DFT results

Formula; Symmetry; System; Method; Remark; Calculated bandgap [eV]; experiment
orthorhombic BAlN2; Pmn21; (100) face, thickness t = 12.7 Å; PBEsol; -; 2.81; -
tetragonal NiCuAl; I4mm; (100) face, thickness t = 5.8 Å; PBE; -; 0.00; -
HInO2; Pmn21; (100) surface, 8.3 Å film; PW91; -; 1.48; HInO2 (Pmn21): optical gap = 3.7 eV (at an unstated temperature, by diffuse reflectance, on a powder)
rhombohedral Co6Cu; R-3m; (11-20) face, thickness t = 4.9 Å; PBEsol; -; 0.00; -
Te4Se5; P1; -; PBE; -; 0.60; -
Ge2SSe; Pm; sheet, 2 layers; HSE06@PBE; -; 1.73; bulk Ge2SSe (alloy, Pnma): band gap = 1.28 eV (optical absorption)
tetragonal CoNiPt2; I4/mmm; -; PBE; -; 0.00; -
B1 GaN; -; (001) face, thickness t = 12.7 Å; PBEsol+D3; doubtful: the gap is so narrow that the bands may be crossed or inverted; 0.04; bulk GaN (hexagonal, P63mc): band gap = 3.44 eV (298 K)
rhombohedral ScGeBiTe4; R3m; freestanding sheet, number of layers: 1; HSEsol; -; 1.24; -
tetragonal ordered Ba0.75Ca0.25ZrO3; P-42m; -; HSE03; -; 4.66; -
epsilon-InSe; P-6m2; -; PBE+D3(BJ); -; 0.26; band gap = 1.31 eV (4 K, near-band-edge photoluminescence peak)
orthorhombic Ga2AlAsSb2; Imm2; (100) face, thickness t = 6.4 Å; HSE06@PBE; -; 0.60; -